{"formula": "Ca₃CeV₄O₁₂", "sg": "#6", "xc": "r2SCAN+U", "V/N [Å^3/atom]": 11.1}
{"formula": "La3CuGe3", "sg": "Imm2", "xc": "r2SCAN", "V/N [Å^3/atom]": 25.0}
{"formula": "Rb₂LiVCl₆", "sg": "#12", "xc": "r2SCAN+U+rVV10", "V/N [Å^3/atom]": 24.7}
{"formula": "CoSn", "sg": "#62", "xc": "r2SCAN", "V/N [Å^3/atom]": 17.0}
{"formula": "Ba2Sn8Bi", "sg": "P-1", "xc": "r2SCAN", "V/N [Å^3/atom]": 31.5}
{"formula": "ThCr2Si2-type LaCo₂Si₂", "sg": "#139", "experimental value": "volume = 16.27 Å³/atom (diffraction)", "xc": "r2SCAN", "V/N [Å^3/atom]": 16.2}
{"formula": "Rb₈In₁₁", "sg": "#167", "xc": "r2SCAN", "V/N [Å^3/atom]": 42.7}
{"formula": "vanadium(III) oxyfluoride (VOF)", "sg": "#62", "xc": "r2SCAN+U", "V/N [Å^3/atom]": 9.9}
{"formula": "VWSn", "sg": "I4/mmm", "xc": "r2SCAN", "V/N [Å^3/atom]": 18.0}
{"formula": "C₁₆H₁₇ClN₄OS", "sg": "#2", "xc": "r2SCAN+rVV10", "V/N [Å^3/atom]": 10.3}
{"formula": "RaTc₂P₂", "sg": "#139", "xc": "r2SCAN", "V/N [Å^3/atom]": 21.2}
{"formula": "Sc3RhIr2Sn3", "sg": "P-62m", "xc": "r2SCAN", "V/N [Å^3/atom]": 18.6}
{"formula": "CsDyS₂", "sg": "#194", "xc": "r2SCAN+rVV10", "V/N [Å^3/atom]": 28.4}
{"formula": "YbCuSb", "sg": "#194", "xc": "r2SCAN", "V/N [Å^3/atom]": 22.3}
{"formula": "Li₃MnFe₂(BO₃)₃", "sg": "#1", "xc": "r2SCAN+U", "V/N [Å^3/atom]": 9.9}
{"formula": "BaMgZn₂", "sg": "#62", "xc": "r2SCAN", "V/N [Å^3/atom]": 26.9}
{"formula": "BaIn8", "sg": "I4/mmm", "xc": "r2SCAN", "V/N [Å^3/atom]": 28.6}
{"formula": "ordered Mg₀.₇₅Zn₀.₂₅Al₃", "sg": "#123", "xc": "r2SCAN", "V/N [Å^3/atom]": 16.9}
{"formula": "K₃PrY₂Te₆", "sg": "#12", "xc": "r2SCAN+rVV10", "V/N [Å^3/atom]": 35.8}
{"formula": "K₃Mg₂Cl₆F", "sg": "#139", "xc": "r2SCAN+rVV10", "V/N [Å^3/atom]": 24.0}
{"formula": "La₂YZnTe₅", "sg": "#36", "xc": "r2SCAN+rVV10", "V/N [Å^3/atom]": 30.5}
{"formula": "CuCoIrO6", "sg": "P-1", "xc": "r2SCAN+U", "V/N [Å^3/atom]": 10.1}
{"formula": "C₁₁H₁₄N₄O₉", "sg": "#4", "xc": "r2SCAN+rVV10", "V/N [Å^3/atom]": 9.0}
{"formula": "Rb₂In₃", "sg": "#139", "xc": "r2SCAN", "V/N [Å^3/atom]": 38.1}
{"formula": "Eu3(BO3)2F3", "sg": "C2/c", "xc": "r2SCAN", "V/N [Å^3/atom]": 11.8}
{"formula": "VRuAu", "sg": "#129", "xc": "r2SCAN", "V/N [Å^3/atom]": 14.8}
{"formula": "Fr₃YF₇", "sg": "#8", "xc": "r2SCAN", "V/N [Å^3/atom]": 23.9}
{"formula": "MgHfN₂", "sg": "#141", "xc": "r2SCAN", "V/N [Å^3/atom]": 11.2}
{"formula": "TlZnRuCl₆", "sg": "#149", "xc": "r2SCAN+rVV10", "V/N [Å^3/atom]": 26.2}
{"formula": "Pd₆PtAu₃", "sg": "#55", "xc": "r2SCAN", "V/N [Å^3/atom]": 15.8}
{"formula": "PdAg₂Zn₆", "sg": "#189", "xc": "r2SCAN", "V/N [Å^3/atom]": 15.0}
{"formula": "BaPdThTe₃", "sg": "#63", "xc": "r2SCAN+rVV10", "V/N [Å^3/atom]": 31.8}